ordered CSi0.5Ge2.5 (#6)
functional: GFN1-xTB (tight binding)
density of states N(E) averaged over approximately EF ± 0.4 eV: 0.065 states/eV per atom
ΔH_mix relative to CSi3 (Pmmn) and CGe3 (Pmmn): -10.39 meV per atom

Ti2ZnN (P63/mmc)
functional: r²SCAN+SOC
density of states N(E) averaged over approximately EF ± 0.4 eV: 0.496 states/eV per atom

CaCuBi2 (#129)
functional: HSE06
remark: doubtful
density of states N(E) averaged over approximately EF ± 0.4 eV: 0.380 states/eV per atom

ZrGaAl2 (I4/mmm), Sn substituting for Ga, 1 in 9
functional: HSE06
density of states N(E) averaged over approximately EF ± 0.4 eV: 0.245 states/eV per atom

MoReS3Te (#6), neutral interstitial lithium atom, 24-atom supercell
functional: optB88-vdW
density of states N(E) averaged over approximately EF ± 0.4 eV: 0.441 states/eV per atom

MnAl12 (Im-3), Pd substituting for Al, 1 in 24
functional: SCAN
density of states N(E) averaged over approximately EF ± 0.4 eV: 0.360 states/eV per atom

Nb4ZnSnC2 (P-6m2)
functional: optPBE-vdW
density of states N(E) averaged over approximately EF ± 0.4 eV: 0.508 states/eV per atom

Ti4CrCN4 (R3m), neutral C vacancy, 40-atom cell
functional: r²SCAN+rVV10
density of states N(E) averaged over approximately EF ± 0.4 eV: 0.360 states/eV per atom
spin polarisation of the electronic states near the Fermi level: -2.65 %
cell spin magnetic moment: 9.342 μB
largest on-site spin moment: 2.433 μB

Ga2AlNAs2 (#156), carbon substituting for nitrogen (next to 1 Al), dopant: C, 12.5%
functional: HSEsol
density of states N(E) averaged over approximately EF ± 0.4 eV: 0.076 states/eV per atom

PdPtSn (#189)
functional: r²SCAN+SOC
remark: doubtful
density of states N(E) averaged over approximately EF ± 0.4 eV: 0.273 states/eV per atom

CsV2S2O (#123), iron substituting for vanadium, substitution level 1/8
functional: PBEsol
density of states N(E) averaged over approximately EF ± 0.4 eV: 0.430 states/eV per atom
spin polarisation of the electronic states near the Fermi level: -24.13 %
cell spin magnetic moment: 0.865 μB
largest on-site spin moment: 2.845 μB

Sc3Ti5N8 (#166)
functional: BLYP
density of states N(E) averaged over approximately EF ± 0.4 eV: 0.372 states/eV per atom

Ni7Au2 (P-31m)
functional: OFR2
density of states N(E) averaged over approximately EF ± 0.4 eV: 1.330 states/eV per atom
spin polarisation of the electronic states near the Fermi level: -65.94 %
largest on-site spin moment: 0.660 μB

RbMnP (#129)
functional: LDA
remark: doubtful: the run may have ended in a false, metastable or unconverged electronic or spin state
density of states N(E) averaged over approximately EF ± 0.4 eV: 0.782 states/eV per atom
spin polarisation of the electronic states near the Fermi level: -44.55 %
largest on-site spin moment: 1.892 μB
measured: ordered moment 3.87 μB (powder, for Mn, 12.5 K, neutron diffraction)

Sr3Pt4Ge2 (#12), potassium substituting for strontium (12-fold site), substitution level 1/9
functional: HSE03
density of states N(E) averaged over approximately EF ± 0.4 eV: 0.373 states/eV per atom

Ti3Mo3PtAl (#146), cadmium substituting for aluminum, substitution level 1/4
functional: HSE06
density of states N(E) averaged over approximately EF ± 0.4 eV: 0.607 states/eV per atom

Ta2Nb2Mn (#139), tungsten substituting for tantalum, substitution level 1/10
functional: mBEEF
density of states N(E) averaged over approximately EF ± 0.4 eV: 0.793 states/eV per atom

Ca3Ni6Cu2Al (C2/m), neutral Cu vacancy, 36-atom cell
functional: r2SCAN
density of states N(E) averaged over approximately EF ± 0.4 eV: 0.617 states/eV per atom

Ti2NbRu3 (P4/mmm)
functional: PBEsol
density of states N(E) averaged over approximately EF ± 0.4 eV: 0.614 states/eV per atom

Pt2Si3 (#194)
functional: HSE03
density of states N(E) averaged over approximately EF ± 0.4 eV: 0.232 states/eV per atom

PdNi2S4 (#141), neutral antisite nickel on the palladium sublattice, 28-atom supercell
functional: TPSS
density of states N(E) averaged over approximately EF ± 0.4 eV: 0.591 states/eV per atom

Ge7C (#215)
functional: LDA
density of states N(E) averaged over approximately EF ± 0.4 eV: 0.092 states/eV per atom
Hill-averaged shear modulus GH: 60.61 GPa
E_Hill: 148.2 GPa
Γ-point frequency of the computational cell's topmost phonon branch: 509.7 1/cm
ΔH_mix from the Fd-3m end members C and Ge: 313.7 meV per atom
νH: 0.222

Ca6InO8 (#225)
functional: LDA
density of states N(E) averaged over approximately EF ± 0.4 eV: 0.644 states/eV per atom

FePd7 (#225), neutral iron monovacancy, 32-atom supercell
functional: HSE06
density of states N(E) averaged over approximately EF ± 0.4 eV: 0.528 states/eV per atom
spin polarisation of the electronic states near the Fermi level: -68.21 %
cell spin magnetic moment: 22.18 μB
largest on-site spin moment: 3.889 μB

Sr2Ag (#12), barium substituting for strontium (3-fold site), substitution level 1/24
functional: r2SCAN
density of states N(E) averaged over approximately EF ± 0.4 eV: 0.819 states/eV per atom

Mn2Fe9Pt (#10), copper substituting for manganese, substitution level 1/6
functional: WC
density of states N(E) averaged over approximately EF ± 0.4 eV: 1.022 states/eV per atom
spin polarisation of the electronic states near the Fermi level: 12.79 %
cell spin magnetic moment: 70.39 μB
largest on-site spin moment: 2.525 μB

Mg2Pt6B (#225), calcium substituting for magnesium, substitution level 1/8
functional: HSE06
density of states N(E) averaged over approximately EF ± 0.4 eV: 0.373 states/eV per atom

Fe4Co7Pt3 (#99), silver substituting for iron (site 1 of 4), dopant: Ag, 25%
functional: AM05
density of states N(E) averaged over approximately EF ± 0.4 eV: 1.066 states/eV per atom
spin polarisation of the electronic states near the Fermi level: -63.70 %
cell spin magnetic moment: 21.97 μB
largest on-site spin moment: 2.704 μB

Sr6AgIn (#12), neutral antisite indium on the strontium sublattice (13-fold site), 32-atom supercell
functional: r²SCAN+SOC
density of states N(E) averaged over approximately EF ± 0.4 eV: 0.899 states/eV per atom

HfPdAgAl (F-43m), Sn substituting for Al, 1 in 8
functional: r²SCAN+SOC
density of states N(E) averaged over approximately EF ± 0.4 eV: 0.345 states/eV per atom

Nb2CuC (#194)
functional: HSE06
density of states N(E) averaged over approximately EF ± 0.4 eV: 0.509 states/eV per atom

monoclinic CeNbO4
functional: PBEsol
density of states N(E) averaged over approximately EF ± 0.4 eV: 1.348 states/eV per atom
spin polarisation of the electronic states near the Fermi level: 71.13 %
largest on-site spin moment: 0.736 μB